formula, space group, case, expt., theory, remark, result
Rb3NbSeTe3, R3m, +1.2% biaxial strain in the (0001) plane, -, PBEsol, without LO-TO splitting, top zone-centre optical mode 316 1/cm
orthorhombic Au2ZnSiS4, Pmn21, -, -, HSE06, -, "calculated direct gap Eg,dir 2.610 eV"
rhombohedral W3Fe, R-3m, -, -, r²SCAN, -, D(E) averaged from about 0.4 eV below to about 0.4 eV above EF 0.535 states/eV per atom; largest local spin magnetic moment μ_spin 2.517 μ_B
GaSBr, Pmn21, -, -, r2SCAN+D3(BJ), -, V/N 25.5 Å³ per atom
hexagonal Lu2Mg, P63/mmc, -, -, r²SCAN, -, formation energy per atom 0.02 eV/atom
cubic MgPt6Ag, Fm-3m, -, -, LDA, -, formation energy per atom -0.28 eV/atom
trigonal GaAl3AsSb3, P3m1, under uniaxial strain of -1.2% in the [0001] direction, -, r²SCAN, -, V/N 27.6 Å³ per atom
orthorhombic Co4Ni, Immm, -, -, r2SCAN+rVV10, -, D(E) averaged from about 0.2 eV below to about 0.2 eV above EF 0.861 states/eV per atom; spin polarisation near the Fermi level -68.20 %; largest local spin magnetic moment μ_spin 1.959 μ_B
tetragonal Mg2Y3Lu, P4/mmm, -, -, PBEsol, -, D(E) averaged from about 0.2 eV below to about 0.2 eV above EF 1.335 states/eV per atom; shear modulus (VRH average) 21.29 GPa; Young's modulus (Voigt–Reuss–Hill average) 54.74 GPa; C11 62.98 GPa; C12 31.67 GPa; C13 37.80 GPa
rhombohedral ScAgSeTe, R-3m, pressure: 1.5 GPa, -, WC, -, calculated VBM–CBM gap 0.92 eV
monoclinic ordered La3As1.5P0.5, Cm, under uniaxial strain of +0.5% in the [100] direction, -, r²SCAN, -, V/N 33.7 Å³ per atom
CdZn2S2Se, Imm2, -, -, vdW-DF3-opt2, -, formation energy per atom -0.75 eV/atom
cubic Sr6HfO8, Fm-3m, -, -, r²SCAN, -, V/N 17.3 Å³ per atom
InGa3P4, P3m1, -, -, PBEsol, doubtful, average high-frequency dielectric constant 10.60; n∞ (orientational average) 3.256
Heusler TiNi2In, -, -, -, PET-OMAD-S (machine-learned potential), -, V/N 13.8 Å³ per atom
rhombohedral Y6BiO12, R-3, -3% (11-20) biaxial strain, -, r²SCAN, without LO-TO splitting, top zone-centre optical mode 670 1/cm
monoclinic CsRb5Au2Br4, C2/m, -1.5% (001) biaxial strain, -, r2SCAN+D4, without LO-TO splitting, top zone-centre optical mode 95 1/cm
orthorhombic Fe3Ni3Ga2, Fmmm, -, -, PET-OMat-S (machine-learned potential), doubtful: it relaxed to a cell whose proportions differ from the given one's by over 8%, formation energy per atom -0.17 eV/atom
PtNi2Ga, P4/mmm, -, -, LDA, -, formation energy per atom -0.41 eV/atom
hexagonal Mn3Si, P63/mmc, lattice fixed to that of Mn3Ge, "unstrained Mn3Si (Fm-3m): ordered moment 1.72 μB (single crystal, for Mn, single-crystal neutron diffraction)", r²SCAN, -, D(E) averaged from about 0.2 eV below to about 0.2 eV above EF 0.689 states/eV per atom; spin polarisation near the Fermi level -27.45 %; largest local spin magnetic moment μ_spin 3.563 μ_B
cubic ordered RuGa0.5Al0.5, Fm-3m, lattice fixed to that of Co2GaAl, -, PBEsol, -, lowest zone-centre optic mode frequency (negative when imaginary) 253.7 1/cm
monoclinic TlSeO3F, P21/m, -, -, r2SCAN+D3(BJ), -, average high-frequency dielectric constant 3.770; n∞ (orientational average) 1.942
rock-salt TaC, -, [001]–[110] shear strain: +1.5%, unstrained TaC (Fm-3m): plasma energy 7.9 eV (fit to optical phase data), r²SCAN, -, D(E) averaged from about 0.2 eV below to about 0.2 eV above EF 0.301 states/eV per atom; ⟨vF⟩ 9.881 10⁵ m/s; Drude plasma energy ħω_p averaged over directions 8.464 eV; (ρλ)_avg over directions 6.952 10⁻¹⁶ Ω m²; strain energy per atom 1.546 meV atom⁻¹; shear stress 3.012 GPa
cubic Ti3Rh, Fm-3m, -, -, LAK, "not the ground state; doubtful: the cells may be in different spin or electronic states, so their differences needn't come from the stated change", formation energy per atom -0.43 eV/atom
monoclinic KNaLi2Be4Sb3P, Cm, -, -, PBEsol, -, mean nearest-neighbour (NN) distance of phosphorus for a coordination number of 3 2.261 Å; mean nearest-neighbour (NN) distance of antimony for a coordination number of 3 2.466 Å
monoclinic NaK2Rb2F5, C2/m, -, -, PBEsol, -, conduction-band effective mass 0.51 m₀
cubic MnRuNiAl, F-43m, under uniaxial strain of +0.75% in the [001] direction, -, WC, -, D(E) averaged from about 0.2 eV below to about 0.2 eV above EF 0.656 states/eV per atom; ⟨vF⟩ 1.543 10⁵ m/s; spin polarisation near the Fermi level 73.05 %; largest local spin magnetic moment μ_spin 3.038 μ_B
A15 Mo3Ge, -, -, "density 9.7 g/cm³ (cubic), a = 4.933 Å (A15)", r²SCAN, -, volumetric mass density 9.963 g/cm^3; mean NN distance 2.540 Å; a 4.935 Å; mean nearest-neighbour (NN) distance of molybdenum for a coordination number of 14 2.867 Å
monoclinic CdSnGeO5, C2/c, -, -, HSE06, -, formation energy per atom -1.57 eV/atom
Sr2CaCu, P4mm, on the lattice of Sr2CaAu, -, r²SCAN, -, mean NN distance 3.366 Å; mean Cu-site bond distance (CN = 8) 3.233 Å
MgCdGe2As4, I-4, "+2% uniaxial strain along [100], other dimensions held", -, PET-OMat-S (machine-learned potential), -, strain energy per atom 2.522 meV atom⁻¹; tension-positive uniaxial stress 1.524 GPa
Na2AgAuSe2, P-6m2, -, -, MACE-MPA-0 (machine-learned potential), -, formation energy per atom -0.58 eV/atom